DFT results

compound, symmetry, system, theory, remark, result, expt.
Ag3SI, R3, -, HSE06@PBE, -, calculated band gap 1.3 eV, "Ag3SI (β, Pm-3m): optical gap 1.11 eV (298 K, annealed, photoacoustic spectroscopy)"
chalcopyrite MgSiAs2, -, -, DFT-PBE, -, volume 24 Å³ per atom, -
cesium bismuth zirconium oxide CsBiZr2O6, P4/mmm, -, MACE-MPA-0+D3(BJ) (machine-learned potential), -, elastic constant C44 13.64 GPa, -
MnNi intermetallic, Amm2, +2% uniaxial deformation along [010], DFT-r2SCAN, -, calculated band gap 0.0 eV, "unstrained MnNi (L1_0, P4/mmm): band gap 0 eV (a metal, no gap)"
zirconium titanium molybdenum nitride Zr2TiMoN4, I-4m2, +1% equibiaxial strain in (001), PET-OMAD-S (machine-learned potential), -, volume 11 Å³ per atom, -
MgZn2S3, P3m1, "+3% biaxial strain in the (0001) plane, other dimensions held", DFT (LDA), -, lowest optical phonon at the zone centre (negative if imaginary) 64.23 cm⁻¹, -
WPt, Pmma, -1% biaxial strain in the (100) plane, DFT-r2SCAN, -, volume 15 Å³ per atom, -
A-type Y2O3, P-3m1, -, PBE+D3(BJ)-ATM, -, static permittivity 20, "Y2O3 (cubic, Ia-3): static permittivity 15"
Co4GeSi, P-6m2, -, r2SCAN+rVV10, -, density of states within about 0.2 eV of the Fermi level 0.795 states/eV per atom, -
SiHfO4, P4/nbm, -, DFT-PBEsol, -, volume 9 Å³ per atom, SiHfO4 (I41/amd): volume 10.73 Å³/atom (diffraction)
zincblende SnC, -, -, PET-MAD-S 1.6+D3(BJ) (machine-learned potential), -, shear modulus (Hill average) 85.58 GPa; Young's modulus (Hill average) 212.7 GPa; elastic constant C11 206.1 GPa; elastic constant C12 103.3 GPa; elastic constant C44 120.4 GPa; Poisson's ratio (Hill average) 0.242, -
ScGe2SbTe5, P3m1, P = 2 GPa, rev-vdW-DF2, -, change in volume -4.107 %, -
AuAlO3, C2/c, -, SevenNet-l3i5 (machine-learned potential), without LO-TO splitting, top optical phonon 652 cm⁻¹, -
Na3As-type Na3Sb, -, +1.2% equibiaxial strain in (11-20), DFT-PBEsol, -, lowest optical phonon at the zone centre (negative if imaginary) 44.68 cm⁻¹, -
cesium zinc sulfide Cs2ZnS2, Ibam, -, DFT (LDA), -, longest distance from Cs to its first shell of neighbours 3.890 Å, -
sodium titanium molybdenum oxide Na2TiMoO6, R3, -1.5% equibiaxial strain in (0001), rSCAN, -, calculated smallest direct gap 2.414 eV, -
TaMoIn6, P4/mmm, "+1.5% biaxial strain in the (100) plane, other dimensions held", DFT-PBE, -, "largest spin moment on one atom 1.002 μB; energy relative to the unstrained cell 5.916 meV/atom; mean in-plane stress, positive in tension 2.852 GPa", -
MnFe2Al, R-3m, +2% biaxial strain in the (11-20) plane, DFT (LDA), -, volume 11 Å³ per atom, -
potassium lanthanum hafnium oxide KLaHf2O6, Pmm2, -, DFT-r2SCAN, -, lattice constant a 4.091 Å; lattice constant b 8.268 Å; lattice constant c 4.108 Å; density 7.540 g/cm³; mean distance to the nearest neighbour 2.187 Å, -
chalcopyrite GaAgSe2, -, -, DFT-PBE, -, energy of formation -0.5 eV per atom, "formation enthalpy -239.4 kJ/mol (298 K, EMF)"
AlAgGe2O6, R-3, -, SevenNet-0 (machine-learned potential), without LO-TO splitting, top optical phonon 611 cm⁻¹, -
TaSiC2, P63mc, +1.8% shear strain between [1-100] and [11-20], DFT-PBEsol, -, mean distance to the nearest neighbour 1.951 Å; shortest distance from C to its first shell of neighbours 1.916 Å; longest distance from C to its first shell of neighbours 2.153 Å, -
tin zirconium sulfide SnZrS4, P3m1, -, GLLB-SC, -, mean electron mass 0.64 electron masses, -
TiSrO2Se, Pmm2, P = 7.5 GPa, DFT-PBE, -, calculated smallest direct gap 1.133 eV, -
beta-quartz SiO2, -, -, BKS (force field), -, volume 14 Å³ per atom, volume 13.23 Å³/atom (diffraction)
Li5PS4Cl2, Amm2, -, rev-vdW-DF2, -, mean electron mass 1.27 electron masses, -
Sn3TeSSe4, Cm, on the lattice of Pt3TeSSe4, DFT-PBEsol, -, mean distance to the nearest neighbour 2.612 Å; mean distance from the Sn site to its 6 nearest neighbours 2.667 Å, -
YNi5 intermetallic, P6/mmm, -, rev-vdW-DF2, doubtful: it includes the strain energy of another functional's geometry, energy of formation -0.3 eV per atom, "formation enthalpy -204 kJ/mol (298 K, aluminium solution calorimetry)"
CdIn2Se4, I-4m2, -, DFT-PBE, -, volume 26 Å³ per atom, -
SbFeO3, R3c, "+1% biaxial strain parallel to (0001), zero out-of-plane strain", DFT-PBEsol, doubtful, calculated smallest direct gap 0.987 eV, -
Al2InBP4, P3m1, -, DFT-PBE, -, volume 20 Å³ per atom, -
HfGeO4, Cmmm, -, PET-MAD-S 1.6 (machine-learned potential), -, shear modulus (Hill average) 127.8 GPa; Young's modulus (Hill average) 324.8 GPa; Poisson's ratio (Hill average) 0.271; longitudinal speed of sound in a polycrystal 7.136 km/s; transverse speed of sound in a polycrystal 3.998 km/s; elastic Debye temperature 597.3 K, -